First-principles data

compound; symmetry; case; functional; result; experimental value
Hf2GeO6; P4_2/mnm, No. 136; -; DFT-PBE; formation energy -2.77 eV per atom; -
K2Cd(N3)4; C2, No. 5; -; DFT-r2SCAN; "ρ 2.11 g cm⁻³; E_coh per atom 3.89 eV per atom"; -
Tl2Ag2TeS; Pmc2_1, No. 26; -; r2SCAN+rVV10; formation energy -0.24 eV per atom; -
TaVCoB5; Cmcm, No. 63; -; DFT-r2SCAN; V/N 8.3 Å³/atom; -
RbLiWO4; I-4, No. 82; -; DFT-PBE; "ρ 4.08 g cm⁻³; E_compound − E_competing phases -43 meV per atom; E_coh per atom 5.60 eV per atom"; -
Cu3SeS5; P2_1/c, No. 14; -; r2SCAN+rVV10; "ρ 4.82 g cm⁻³; E_compound − E_competing phases 14 meV per atom; E_coh per atom 3.58 eV per atom; total DOS at the Fermi energy 0.50 per eV per atom"; -
Cs2PdC2; P-3m1, No. 164; -; r2SCAN+rVV10; magnetic moment 0.00 μB/atom; -
Y7Ir5Te8; Amm2, No. 38; -; r2SCAN+rVV10; "modulus of rigidity (G) 38 GPa; Young's modulus of elasticity 96 GPa"; -
KMgAs; P4/nmm, No. 129; -; r2SCANh; magnetic moment 0.00 μB/atom; -
Cu2Ni2PdF10; P21/c; -; r2SCAN+U; V/N 11.8 Å³/atom; -
Cr3BO6; Pnma, No. 62; -; r2SCAN+U; theoretical energy gap 2.70 eV; -
Bi4NiCoO8; P4/n, No. 85; -; DFT-r2SCAN; V/N 14.9 Å³/atom; -
Cs3CdBr5; I4/mcm, No. 140; -; DFT-PBE; V/N 43.8 Å³/atom; volume = 40.29 Å³/atom (diffraction)
UCrC2; Pnma, No. 62; -; DFT-r2SCAN; V/N 11.7 Å³/atom; -
KCr2O4; P2/m; -; DFT-r2SCAN; V/N 13.1 Å³/atom; -
Hf2NbB4N; P6_3/mmc, No. 194; compare: mixture; BEEF-vdW; "BEEF-vdW formation energy -1.063 eV per atom; σ(ΔEf) over the BEEF-vdW ensemble 0.084 eV per atom; ensemble error estimate for the energy with respect to the mixture of competing phases 8 meV per atom; ensemble probability of stability against decomposition into its competing phases 1 %"; -
MnBr2; Pn-3m, No. 224; -; r2SCAN+U+rVV10; "max. atomic moment 4.39 Bohr magnetons; magnetic polarization J 0.00 T; magnetic energy difference ΔE = E_other − EFM (lowest-energy other order) -34 meV per magnetic atom"; MnBr2 (trigonal, P-3m1): ordered moment = 5 μB (for Mn, 1.35 K)
K2BaVAs2; C2/m, No. 12; -; DFT-r2SCAN; "max. atomic moment 2.30 Bohr magnetons; magnetic polarization J 0.18 T; absolute spin polarisation at the Fermi level 98 %; magnetic energy difference ΔE = E_other − EFM (lowest-energy other order) 11 meV per magnetic atom"; -
K3NaSn2O6; C2/m, No. 12; -; r2SCANh; V/N 14.0 Å³/atom; -
Ba2HgGe; Fm-3m, No. 225; -; r2SCAN+rVV10; bulk modulus 33 GPa; -
KBaRu4Ge4; F222; -; DFT-r2SCAN; "ρ 6.78 g cm⁻³; E_compound − E_competing phases 29 meV per atom; E_coh per atom 4.71 eV per atom; total DOS at the Fermi energy 0.31 per eV per atom"; -
Sn; P2/m, No. 10; -; DFT-r2SCAN; magnetic moment 0.00 μB/atom; -
BaYCuS3; Cmcm; -; DFT-HSE06; "theoretical smallest direct band-gap energy Eg,dir 2.41 eV; ρ 4.61 g cm⁻³; E_compound − E_competing phases -65 meV per atom"; -
CaEuPb; Pnma; -; DFT-r2SCAN; "ρ 6.46 g cm⁻³; E_compound − E_competing phases -18 meV per atom; E_coh per atom 3.08 eV per atom; total DOS at the Fermi energy 0.02 per eV per atom"; -